We ran OFR2 on ZrMn2Pd9 (P4/mmm) (-1.2% uniaxial strain along [100]) and found that its magnetization M is 0.72 Bohr magnetons per atom.
When MnCo2Sn (Fm-3m) is calculated with DFT-HSE06, the magnetization M is 1.52 Bohr magnetons per atom. Measurements on it find a saturation moment per atom of 1.27 μB (saturation magnetisation).
We ran HSEsol on C₁₀H₈Cl₂CuI₂N₂ (P-1, #2) and found that its magnetization M is 0.04 Bohr magnetons per atom.
We ran WC on NiFe (P4₂/mmc, #131) (initial space group P42/mmc) and found that its magnetization M is 1.62 Bohr magnetons per atom. Measurements on Fe0.5Ni0.5 (alloy, Fm-3m) find a saturation moment per atom of 1.56 μB (single crystal, 300 K, disordered, volume magnetization).
We ran PBEsol+SOC on VMnAl₂ (P4/mmm, #123) and found that its magnetization M is 0.56 Bohr magnetons per atom.
We ran WC on Ta₃MoCo₂Cu₂ (P4mm, #99) and found that its magnetization M is 0.18 Bohr magnetons per atom.
We ran DFT-PBEsol on Mn₇Pd₉ (I4/mmm, #139) (at a pressure of 9 GPa) (remark: not the ground state) and found that its magnetization M is 1.90 Bohr magnetons per atom.
When Ca₂CrSbO₆ (C2/m, #12) (↑↑↓) is calculated with optPBE-vdW, the magnetization M is 0.10 Bohr magnetons per atom. Experimentally, Ca2CrSbO6 (P21/c) has a saturation moment per atom of 0.236 μB (powder, 5 K, magnetometry).
When FeGe₂ (I4/mcm, #140) (+1.5% [110]/[001] shear strain) is calculated with DFT-PBEsol, the magnetization M is 0.36 Bohr magnetons per atom.
We ran WC on HfZrRuCo (F-43m, #216) and found that its magnetization M is 0.23 Bohr magnetons per atom.
We ran DFT (LDA) on C₂₀H₁₆Br₄FeS₈Se₈ (P-1, #2) (-2.4% biaxial strain parallel to (010), zero out-of-plane strain) and found that its magnetization M is 0.08 Bohr magnetons per atom.
When Fe (Fm-3m, #225) is calculated with WC (remark: doubtful: differences from other cells or methods may come from unequal k-meshes, smearings or other settings), the magnetization M is 0.36 Bohr magnetons per atom. In the lab, Fe (phase not stated) shows a saturation moment per atom of 2.22 μB (bulk crystalline).
When MnFe₅Ni (R3m, #160) is calculated with DFT-PBEsol (remark: doubtful), the magnetization M is 0.35 Bohr magnetons per atom.
We ran SOGGA on YCo₃Ni₂ (P6/mmm, #191) (↑↑↓) and found that its magnetization M is 0.00 Bohr magnetons per atom.
We ran PBEsol+SOC on NpSbS (P4/nmm, #129) and found that its magnetization M is 1.12 Bohr magnetons per atom.
We ran DFT-PBEsol on Co₃Ni (I4/mmm, #139) (+2% strain along [110], no Poisson relaxation) and found that its magnetization M is 1.40 Bohr magnetons per atom.